LiSb3O4Cl2 (Amm2), biaxial ε_∥ = +2%, (100) plane | HSE06 hybrid DFT | wavenumber of the lowest-lying optical phonon at the Brillouin zone centre (negative if imaginary): 57.87 cm-1
Fr2MoOI5 (I4mm), under uniaxial strain of -3% in the [110] direction | HSE06 hybrid DFT (remark: not the ground state) | magnetic moment: 0.1 μB/atom
SrNbO3 (I4/mcm) | HSE06 hybrid DFT | density of states within about 0.4 eV of the Fermi energy: 0.214 states/eV per atom
PbSn4SeTe4 (I4mm) | r²SCAN+rVV10 | enthalpy of formation: -0.3 eV atom⁻¹
HfZrTiS6 (P3m1), -0.75% uniaxial strain along [11-20] | r²SCAN+D3(BJ) (remark: without LO-TO splitting) | maximum zone-center phonon frequency (no LO-TO splitting): 372 cm-1
ZrAuPb (P-6m2), keeping the ZrAuGa lattice | HSE06 hybrid DFT | calculated E_gap: 0.0 eV
PtTe (P63/mmc) | CHGNet 0.3.0 (machine-learned potential) | volume per atom: 22 Å³ per atom; vs measured: volume 19.93 Å³/atom (diffraction)
Cr2MoVN4 (P3m1) | r²SCAN+rVV10 | enthalpy of formation: -0.7 eV atom⁻¹